DFT results

[r²SCAN] NbRh2Zn (No. 69): average volume per atom = 14.6 Å3/atom
[r²SCAN] SiN2 (Pa-3), +2.4% biaxial strain in the (001) plane, other dimensions held: ε(0) = 11.7
[HSE06] CsKSb2O4 (C2): highest Gamma-point phonon wavenumber of the calculated cell = 640.2 cm-1, mixing energy relative to CsSbO2 and KSbO2 in the C2/c structure = 13.00 meV per atom
[r²SCAN] CsEuS2 (P63/mmc): average volume per atom = 30.9 Å3/atom
[PBEsol] CaCd2ZnTe4 (I-4): m_h* (harmonic average over directions) = 0.364 m0, isotropic shear modulus μ (Hill approximation) = 8.95 GPa, aggregate Young's modulus Y (VRH) = 24.92 GPa, elastic stiffness c11 = 45.48 GPa, elastic stiffness c12 = 33.75 GPa
[PBEsol] Cu3SbS4 (No. 215), +2.4% strain along the [111] axis, no transverse cell relaxation: lowest zone-center optical phonon frequency (negative if imaginary) = 73.96 cm-1
[SCAN+rVV10] KTlS2 (P-6m2): m_h* (harmonic average over directions) = 1.274 m0
[HSE12s] La2Rh3Ni (R-3m): theoretical energy gap = 0.00 eV
[HSE06] YInO3 (No. 62): average volume per atom = 12.9 Å3/atom [observed: YInO3 (P63cm): volume = 13.86 Å³/atom (diffraction)]
[r2SCAN+D3(BJ)-ATM] Ba3Lu2O6 (No. 139): lowest zone-center optical phonon frequency (negative if imaginary) = 54.57 cm-1, relative permittivity ε_r (electronic contribution, averaged over directions) = 3.936, zero-frequency electronic refractive index (directional average) = 1.984, birefringence Δn (n_e − n_o) = 0.060
[SG4] Ti2MoNi (No. 65): DOS within ~0.4 eV of E_F = 0.928 states/eV per atom
[SevenNet-l3i5 (machine-learned potential)] Cs3H2F (No. 71), +1.5% equibiaxial strain in (001): average volume per atom = 34.1 Å3/atom
[HSE03] InVO2 (No. 166): average volume per atom = 13.0 Å3/atom
[PBEsol] MgCd4S2Se3 (R3m): average volume per atom = 26.3 Å3/atom
[r2SCAN+rVV10] Hf5TiFe4Ni2 (I4/mmm): DOS within ~0.4 eV of E_F = 0.656 states/eV per atom, mixing energy relative to Hf3Fe2Ni and Ti3Fe2Ni in the P4/mmm structure = 11.75 meV per atom
[HSE06] ordered CdSe0.5Te0.5 (No. 122): theoretical energy gap = 1.40 eV